Calculations on CsRbCdSnCl6 (space group R3, #146) with vdW-DF3-opt2 yield a computed minimum direct band gap of 2.594 eV. Calculations on LiO (space group C2/m, #12) (-2.4% uniaxial strain parallel to [010]) with DFT (r2SCAN) yield a computed minimum direct band gap of 3.393 eV. When unstrained LiO (P63/mmc) is measured, the optical gap is 3.0 eV (powder, 295 K, UV/Vis diffuse reflectance). With DFT (r2SCAN), we obtain for Cd6Se5Te (space group P3m1, #156) a computed minimum direct band gap of 0.497 eV. Calculations on CsNaCdTe2 (space group I-4m2, #119) with DSH yield a computed minimum direct band gap of 2.350 eV.